First-principles data

r²SCAN+rVV10 gives Ge₃H₁₂AlN (R3m) (remark: doubtful) an electron effective mass m* of 1.21 m0.
r²SCAN+D3(BJ) predicts that InSe (C2/m) (-0.5% biaxial strain in the (100) plane) (remark: doubtful: it relaxed to a cell whose proportions differ from the given one's by over 8%) has a theoretical E_gap of 1.3 eV. In the lab, unstrained InSe (layered bulk crystal, polytype not specified, R3m) shows a band gap of 1.35 eV (optical transmission).
GLLB-SC predicts that Cu₂In₂Te₃S (C2) has a theoretical E_gap of 0.7 eV.
PBEsol predicts that hcp Ta has a near-Fermi-level density of states (DOS, window half-width ≈ 0.2 eV) of 1.287 states/eV per atom.
MEAM (force field) predicts that AgCu (R3̄m) (-1.5% axial strain in the [0001] direction) has a strain energy per atom of 1.520 meV/atom and a uniaxial stress (tension positive) of -2.215 GPa.
AM05 predicts that LaZrAs₂ (R3̄m) has a near-Fermi-level density of states (DOS, window half-width ≈ 0.2 eV) of 0.455 states/eV per atom and an average vF of 5.409 10⁵ m/s.
r2SCAN gives W₂RhNi₈ (C2/m) a ΔEf of 0.0 eV atom⁻¹.
r²SCAN+D3(BJ) gives C₁₀H₆B₂F₄N₄ (C2/m) (remark: doubtful) a directional harmonic mean hole mass ⟨1/mh*⟩⁻¹ of 2.271 m0.